First-principles data

Within r2SCAN meta-GGA, orthorhombic IrPtGe$_{2}$ [Pmn2$_{1}$, No. 31] is found to have a volume of 15.9 Å³ per atom. Within r2SCAN+rVV10, monoclinic TlAsBr$_{3}$ [C2/m, No. 12] is found to have a volume of 36.4 Å³ per atom. Within r2SCAN meta-GGA, orthorhombic Zr$_{2}$Zn$_{2}$Sn [Cmmm, No. 65] is found to have a volume of 18.8 Å³ per atom. orthorhombic Sc$_{4}$PdSnO [Cmcm, No. 63] was studied in r2SCAN meta-GGA, where its volume equals 19.1 Å³ per atom. Within r2SCAN+rVV10, monoclinic Na$_{3}$CePu$_{2}$Se$_{6}$ [C2/m, No. 12] is found to have a volume of 26.7 Å³ per atom. Within r2SCAN meta-GGA, cubic TiVMoGa [F$\bar{4}$3m, No. 216] is found to have a volume of 14.9 Å³ per atom. Within r2SCAN meta-GGA, monoclinic Sc$_{2}$Pd$_{5}$Au$_{5}$ [C2/m, No. 12] is found to have a volume of 16.5 Å³ per atom. rhombohedral Mg$_{4}$Zn$_{2}$Ga [R$\bar{3}$m, No. 166] was studied in r2SCAN meta-GGA, where its volume equals 19.6 Å³ per atom. monoclinic YMgAg$_{4}$ [C2/m, No. 12] was studied in r2SCAN meta-GGA, where its volume equals 19.7 Å³ per atom. Within r2SCAN meta-GGA, Sr2LuReO6 [P21/c] is found to have a volume of 13.5 Å³ per atom. tetragonal Ag$_{2}$GaSbSe$_{4}$ [I$\bar{4}$, No. 82] was studied in r2SCAN+rVV10, where its volume equals 27.4 Å³ per atom. Within r2SCAN+rVV10, rhombohedral HgIn$_{2}$ZrBr$_{6}$ [R3, No. 146] is found to have a volume of 37.0 Å³ per atom. Within r2SCAN meta-GGA, monoclinic LaAg$_{2}$Zn [C2/c, No. 15] is found to have a volume of 21.9 Å³ per atom. orthorhombic AgZn$_{3}$ [Cmcm, No. 63] was studied in r2SCAN meta-GGA, where its volume equals 14.9 Å³ per atom. C2H9N4O4P [Cc] was studied in r2SCAN+rVV10, where its volume equals 8.8 Å³ per atom. As measured, C2H9N4O4P (Cc) has a volume of 9.31 Å³/atom (293 K, diffraction). CsNaNpBr5 [C2/c] was studied in r2SCAN+U, where its volume equals 41.6 Å³ per atom. monoclinic Cs$_{5}$S$_{2}$F [C2/c, No. 15] was studied in r2SCAN+rVV10, where its volume equals 36.6 Å³ per atom. Within r2SCAN meta-GGA, trigonal Pd$_{2}$SnSe$_{3}$ [P$\bar{3}$m1, No. 164] is found to have a volume of 21.2 Å³ per atom. Y2InSn2 [P4/mbm] was studied in r2SCAN meta-GGA, where its volume equals 26.9 Å³ per atom. orthorhombic Ba$_{7}$Ag$_{2}$Au$_{2}$ [Imm2, No. 44] was studied in r2SCAN meta-GGA, where its volume equals 42.2 Å³ per atom. Within r2SCAN+U+rVV10, TlTiVCl6 [C2/c] is found to have a volume of 27.4 Å³ per atom. tetragonal VPt$_{6}$Sb [P4/mmm, No. 123] was studied in r2SCAN meta-GGA, where its volume equals 15.8 Å³ per atom. Within r2SCAN meta-GGA, cubic Hf$_{4}$N [Pm$\bar{3}$m, No. 221] is found to have a volume of 18.2 Å³ per atom. Within r2SCAN meta-GGA, NbW2Fe9 [R-3m] is found to have a volume of 12.9 Å³ per atom. Li3Ba6I14 [P3] was studied in r2SCAN+rVV10, where its volume equals 39.4 Å³ per atom. trigonal CsPuCl$_{6}$ [P$\bar{3}$1c, No. 163] was studied in r2SCAN+rVV10, where its volume equals 33.3 Å³ per atom. Within r2SCAN meta-GGA, triclinic RbF$_{4}$ [P1, No. 1] is found to have a volume of 18.0 Å³ per atom. Within r2SCAN+U, RbMn(PO4)2 [P-1] is found to have a volume of 13.8 Å³ per atom. rhombohedral Li$_{2}$MgHg$_{4}$Cd [R$\bar{3}$m, No. 166] was studied in r2SCAN meta-GGA, where its volume equals 19.9 Å³ per atom. Within r2SCAN+rVV10, monoclinic Na$_{3}$Ho$_{2}$SbSe$_{6}$ [C2/m, No. 12] is found to have a volume of 25.0 Å³ per atom. Within r2SCAN meta-GGA, rhombohedral La$_{2}$RhAg [R3m, No. 160] is found to have a volume of 28.7 Å³ per atom. Within r2SCAN meta-GGA, Sc2GaSi2 [P4/mbm] is found to have a volume of 17.3 Å³ per atom.